ScGaN2 (R-3m), +1.6% uniaxial strain along [11-20] | PBEsol on HSE06 bands + spin-orbit coupling (remark: doubtful: the k-mesh, or the interpolation on it, may be too coarse) | μ_n (directional avg., T = 300 K) 218.1 cm²/(V s) | longitudinal electron mobility (parallel to stress, 300 K) 208.8 cm²/(V s) | mean transverse electron mobility (⊥ to the loading axis, 300 K) 222.8 cm²/(V s) | hole mobility μ_h at 300 K (averaged over directions) 89.89 cm²/(V s) | 300 K mobility of holes in the loading direction 37.12 cm²/(V s) | average μ_h normal to the stress axis at 300 K 116.3 cm²/(V s)
Zr2SnPtSe8 (P3m1), +2% equibiaxial strain in (0001) | BEEF-vdW | theoretical direct gap E_g,dir 0.883 eV
PdAl2 (Fm-3m), [110]–[001] shear strain: +2.25% | TM | electronic density of states near the Fermi level (within about 0.2 eV) 0.386 states/eV per atom | mean Fermi speed 10.48 10⁵ m/s | E(ε) − E(0) 0.585 meV/atom | stress in shear 0.706 GPa
BeZnCdTe3 (Cc) | LDA (remark: doubtful: it includes the strain energy of another functional's geometry) | BeCd2Te3–BeZn2Te3 mixing energy (Cc endmembers as reference) 2.708 meV/atom
ScF3 (Pm-3m) | r²SCAN+D3(BJ)-ATM | max. Γ phonon freq. (computed cell) 656.6 cm^-1
Cd2OTe (I-42d), +3% equibiaxial strain in (001) | PBEsol | frequency of the lowest Γ-point optical mode (negative values denote imaginary frequencies) 41.24 cm^-1
NiCuIn4 (P4/mmm) | HSE06 | volume per atom 20.3 Å³ per atom
cadmoselite (CdSe) | LDA | E − E_ZB 1.76 meV/atom
Ag3SnF7 (Cm) | PBEsol | volume per atom 14.2 Å³ per atom
ScCo2Sn (Fm-3m), +3% biaxial strain in the (001) plane, other dimensions held | PBEsol+DMFT | maximum dynamically screened moment of a d shell in the paramagnetic state 0.556 μB | largest equal-time local magnetic moment of any d shell 1.469 μB | effective mass enhancement 2.233
AgCuAlGaTe4 (I-4) | SCAN | m_h* (harmonic average over directions) 0.135 m₀
BiSbSe2Te (P2_1/m) | PBEsol+D3(BJ) (remark: doubtful: the gap is so narrow that the bands may be inverted) | average electron effective mass 0.09 m₀
Ta2MoZn (P4/mmm) | HSE06 (remark: without LO-TO splitting) | highest-frequency Γ mode without LO–TO splitting 242 cm^-1
SrHfO3 (Cmcm), +3% equibiaxial strain in (001) | DD-r²SCANH+SOC | theoretical direct gap E_g,dir 5.805 eV; vs lab value: SrHfO3 (Pnma): band gap = 6.1 eV (film, spectroscopic ellipsometry)
BiAsSeTe2 (R-3m) | r²SCAN+rVV10 | theoretical band-gap energy 0.40 eV
CsRbCaCl4 (I4mm), +2.4% (001) biaxial strain, out-of-plane dimension fixed | r2SCAN | ε_∞ (isotropic average) 2.354 | directionally averaged long-wavelength refractive index 1.534 | optical anisotropy Δn (n_e − n_o) 0.002
Mo (Im-3m), +1.6% biaxial strain in the (111) plane | EAM (force field) | volume per atom 15.9 Å³ per atom; vs lab value: unstrained Mo (Im-3m): volume = 15.59 Å³/atom (diffraction)
Ca3Sb2S4Te2 (R-3m), +1.5% (0001) biaxial strain, out-of-plane dimension fixed | MACE-MPA-0+D3(BJ) (machine-learned potential) | E(ε) − E(0) 3.946 meV/atom | avg. in-plane stress (+ = tension) 1.563 GPa
CsAg2Cl3 (Immm) | PBEsol | volume per atom 27.0 Å³ per atom
NiY2GeO6 (R-3) | RS-DDH | maximum local spin moment 1.724 μB
Ba2GaTaO6 (Fm-3m) | LDA (remark: doubtful) | m_h* (harmonic average over directions) 1.272 m₀
CaCuO2 (P4/mmm), uniaxial strain ∥ [100]: +2% | HSE06 (remark: without LO-TO splitting) | highest-frequency Γ mode without LO–TO splitting 629 cm^-1; vs lab value: CaCuO2 (infinite-layer, P4/mmm): highest zone-centre phonon = 573 cm⁻¹ (film, 300 K, infrared reflectivity)
SeO2 (Aea2) | PBEsol+D3(BJ) | frequency of the lowest Γ-point optical mode (negative values denote imaginary frequencies) -57.94 cm^-1
Cd5Zn (P-6m2) | optB86b-vdW | electronic density of states near the Fermi level (within about 0.2 eV) 0.298 states/eV per atom